Computed values

Formula, Symmetry, Case, Method, Remark, Result, observed
tetragonal NpNi2Ge2, "I4/mmm, #139", -, PBEsol+SOC, not the ground state, net magnetization 0.65 μB per atom, -
keatite (SiO2), P43212, +0.75% uniaxial strain along [001], GGA-PBEsol, -, CBM effective mass 0.54 m_0, "SiO2 (amorphous): electron mass = 0.5 m_e (film, tunnelling effective mass, thermally grown thin oxide, Fowler-Nordheim tunnelling)"
orthorhombic Hf2GaSi2, "Immm, #71", -, PET-OMat-S (machine-learned potential), -, G_Hill 73.96 GPa; Young's modulus (Voigt–Reuss–Hill average) 185.7 GPa; polycrystalline Poisson's ratio ν (Hill average) 0.256; longitudinal sound velocity v_l (polycrystalline) 4.912 km s⁻¹; polycrystalline shear wave velocity 2.814 km s⁻¹; Debye temperature (elastic) 360.8 K, -
tetragonal CaPd2SiP, "I4mm, #107", -, r²SCAN, -, volume 17.0 Å³ per atom, -
rhombohedral CAl4I6O, "R3m, #160", -, DFT-LDA, -, m_h* (harmonic average over directions) 0.851 m_0, -
monoclinic LiSnCl3, "Pm, #6", -, HSE, -, theoretical E_g 4.11 eV, -
tetragonal Cs3SeO4F, "I4/mcm, #140", -, r²SCAN, -, G_Hill 13.45 GPa; Young's modulus (Voigt–Reuss–Hill average) 34.45 GPa; C11 38.59 GPa; C12 16.73 GPa; C13 20.44 GPa, -
rhombohedral NaCu3S2, "R-3m, #166", -, HSE, doubtful: it includes the strain energy of another functional's geometry, heat of formation -0.41 eV/atom, -
epsilon-NbN, -, -, PET-OMat-S (machine-learned potential), -, heat of formation -0.92 eV/atom, NbN (phase not stated): formation enthalpy = -235.1 kJ/mol (298 K)
monoclinic Sb2Ga2SSe5, "Cm, #8", -1.5% uniaxial strain along [001], PET-MAD-S 1.6+D3(BJ) (machine-learned potential), -, volume 23.9 Å³ per atom, -
monoclinic Pb2MgMoO6, "C2/m, #12", -, MS-PBEl, doubtful, m_h* (harmonic average over directions) 0.640 m_0, -
Ruddlesden-Popper Sr2SnO4, I4/mmm, -, HSE, -, theoretical smallest direct gap 4.915 eV, "Sr2SnO4 (Cmce): optical gap = 4.6 eV (roughly, at an unstated temperature, by optical absorption)"
monoclinic Co2Ni2AgAl5, "P2/m, #10", -, r²SCAN, -, density of electronic states g(E) within roughly 0.2 eV on either side of the Fermi level 0.471 states/eV per atom, -
tetragonal Zr4FeCo, "I422, #97", -, GGA-PBEsol, -, R at 589 nm 63.91 %; index of refraction at 589 nm 3.253; extinction coefficient at 589 nm 4.239; index of refraction at 193 nm 1.013; extinction coefficient at 193 nm 2.347, -
orthorhombic IrAl2BiO8, "Cmmm, #65", -, r²SCAN, -, heat of formation -1.88 eV/atom, -
orthorhombic Ti3CrC4, "Cmmm, #65", -, MACE-MPA-0 (machine-learned potential), -, heat of formation -0.67 eV/atom, -